DFT results

formula & symmetry & system & functional & remark & result & measured \\
\hline
monoclinic TlCa2AsTe4 & Cm & - & DFT-r2SCAN & - & heat of formation -0.96 eV per atom & - \\
orthorhombic Ca3As4 & Pbam & - & DFT-r2SCAN & - & calculated energy band gap 0.00 eV & - \\
PbMg2F6 & Fm-3m & - & DFT-HSE06 & - & heat of formation -3.20 eV per atom & - \\
tetragonal BaTiO3 & - & - & r2SCANh & - & magnetic moment 0.00 μB per atom & - \\
CsAg2F5 & C2/c & - & r2SCAN+rVV10 & - & maximal altermagnetic spin-splitting energy 0.25 eV; average altermagnetic spin splitting 0.039 eV; energy by which the lowest altermagnetic ordering is favored over its best non-AM competitor 4.3 meV per magnetic atom & - \\
orthorhombic Ni4GaGe & Pmn21 & - & DFT-r2SCAN & - & K0 191 GPa & - \\
rhombohedral ZnNi3O6 & R3 & transition: Curie & r2SCAN+U linear response & - & mean-field TC from linear-response exchange parameters 126 K; paramagnetic Curie temperature θp from linear-response theory 21 K; width of the magnon spectrum calculated by linear response 290 meV; magnon stiffness (linear response) 117 meV Å² & - \\
tetragonal CaMnPH & P4/nmm & - & r2SCAN+rVV10 & - & volume per atom 15.5 A^3/atom & - \\
orthorhombic Ca2ErRh2 & Immm & - & DFT-r2SCAN & - & volume per atom 23.6 A^3/atom & - \\
trigonal Ni2Ta6C3S6 & P-3m1 & - & r2SCAN+rVV10 & - & min. plasma freq. over all directions 0.54 eV; plasma frequency maximized over polarization directions 2.07 eV; root-mean-square band velocity at EF 3.33 10⁵ m/s; resistivity scaling figure of merit ρ0 × λ 66.3 10⁻¹⁶ Ω m²; best-axis ρλ product 46.9 10⁻¹⁶ Ω m²; ρ × λ (worst-case axis) 383.4 10⁻¹⁶ Ω m² & - \\
hexagonal BiCl3 & P63 & - & r2SCAN+rVV10 & - & heat of formation -1.21 eV per atom & BiCl3 (phase not stated): formation enthalpy -379.1 kJ/mol (298 K) \\
monoclinic Hg2P2Se6 & C2/c & - & DFT-HSE06 & - & calculated direct band gap 1.92 eV & - \\
tetragonal ThOTe & P4/nmm & - & r2SCANh & - & volume per atom 24.3 A^3/atom & volume 21.47 Å³/atom (diffraction) \\
rhombohedral Mn5Nb2O12 & R-3 & - & DFT-HSE06 & - & Heyd–Scuseria–Ernzerhof (HSE06) energy gap Eg 2.29 eV & - \\
monoclinic Sr2LuSbO6 & P21/c & - & DFT-r2SCAN & - & crystal density 6.87 g/cm^3; E_hull (compound itself excluded from the hull) -97 meV/atom; energy of cohesion 5.70 eV per atom & Sr2LuSbO6 (cubic, Fm-3m): density 6.9 g/cm³ \\
cubic CsSnCl3 & P213 & - & DFT-PBE & - & volume per atom 42.9 A^3/atom & CsSnCl3 (Pm-3m): volume 33.35 Å³/atom (diffraction) \\
rhombohedral Pa3Ni2 & R-3 & - & DFT-r2SCAN & - & calculated energy band gap 0.00 eV & - \\
tetragonal CuCo3Se4 & I-42m & - & DFT-r2SCAN & the magnetic order is undecided & maximum local magnetic moment 2.22 μB; magnetization 0.14 T; unsigned degree of spin polarisation at EF 88 %; ferromagnetic stabilization energy relative to the lowest competing magnetic order -75 meV per magnetic atom & - \\
orthorhombic MnFeRu6 & Cmcm & - & DFT-PBEsol & - & volume per atom 12.8 A^3/atom & - \\
orthorhombic CsCuHfTe2Se & Cmcm & - & DFT-r2SCAN & - & heat of formation -1.04 eV per atom & - \\
monoclinic LaTe2 & P21/c & - & DFT-HSE06 & - & calculated energy band gap 0.00 eV & - \\
hexagonal ScMnSi & P-62m & - & DFT-r2SCAN & - & volume per atom 16.5 A^3/atom & - \\
hexagonal Be2NbN3 & P61 & - & DFT-r2SCAN & - & crystal density 4.40 g/cm^3; E_hull (compound itself excluded from the hull) 21 meV/atom; energy of cohesion 5.87 eV per atom & - \\
cubic Mn2Co6C & Pm-3m & - & DFT-r2SCAN & - & magnetic moment 1.76 μB per atom & - \\